Calculated properties

## alpha-cristobalite GeO2 (P41212), Na substituting for Ge, 1 in 8
hybrid DFT (HSE06) results
calculated widest gap near the Fermi level: 3.480 eV
calculated gap between filled and empty levels: 3.480 eV
net spin moment of the cell: 1 μB
largest spin moment on one atom: 0.452 μB
experiment: undoped GeO2 (rutile, P42/mnm): band gap 4.6 eV (single crystal, spectroscopic ellipsometry)

## ilmenite-type MgGeO3, Hf on the Mg site, 1 in every 8 substituted
hybrid DFT (HSE06) results
calculated widest gap near the Fermi level: 3.217 eV
calculated gap between filled and empty levels: 2.507 eV
experiment: undoped MgGeO3 (Pbca): optical gap 5.68 eV (polycrystal, 295 K, diffuse reflectance)

## CaC2-type BaO2, Sc on the Ba site, 12.5% Sc substitution
DFT-PBEsol results
remark: doubtful
calculated widest gap near the Fermi level: 1.830 eV

## arsenopyrite-type IrN2, Nb on the Ir site, 12.5% Nb substitution
DD-RSH-CAM results
calculated widest gap near the Fermi level: 0.644 eV
calculated gap between filled and empty levels: 0.644 eV

## SrCaGe (No. 129)
DD-PBE0 results
calculated widest gap near the Fermi level: 0.718 eV
calculated gap between filled and empty levels: 0.718 eV

## Li2MnF5 (C2/c), neutral F vacancy (next to 3 Li and 1 Mn), 32-atom cell
DD-r2SCANH results
remark: doubtful
calculated widest gap near the Fermi level: 5.366 eV

## SnS (No. 83), Se on the S site (site 1 of 2), 1 in every 16 substituted
hybrid DFT (HSE06) results
calculated widest gap near the Fermi level: 0.851 eV
calculated gap between filled and empty levels: 0.851 eV
experiment: undoped SnS (phase not stated): band gap 1.1 eV (indirect, bulk)

## SrPb2F6 (No. 71), neutral interstitial Sr, 36-atom supercell
hybrid DFT (HSE06) results
calculated widest gap near the Fermi level: 3.081 eV
calculated gap between filled and empty levels: 2.038 eV

## Ba4SrTe5 (No. 166), Se on the Te site (site 2 of 3), 1 in every 20 substituted
DFT (r2SCAN) results
calculated widest gap near the Fermi level: 2.000 eV
calculated gap between filled and empty levels: 2.000 eV

## Ga3AlAs4 (No. 115)
DFT (LDA) results
calculated widest gap near the Fermi level: 0.567 eV
calculated gap between filled and empty levels: 0.567 eV
experiment: Ga0.75Al0.25As (alloy, F-43m): band gap 1.81 eV (film, 300 K, direct, reflectivity)

## y-Y2Si2O7, Ga on the Si site (site 1 of 2), 1 in every 8 substituted
DFT (r2SCAN) results
calculated widest gap near the Fermi level: 5.650 eV
calculated gap between filled and empty levels: 0.000 eV

## ZrPtS3Te (No. 156), neutral S antisite on the Te site, 24-atom supercell
evGW0@r2SCAN results
calculated widest gap near the Fermi level: 0.902 eV
calculated gap between filled and empty levels: 0.902 eV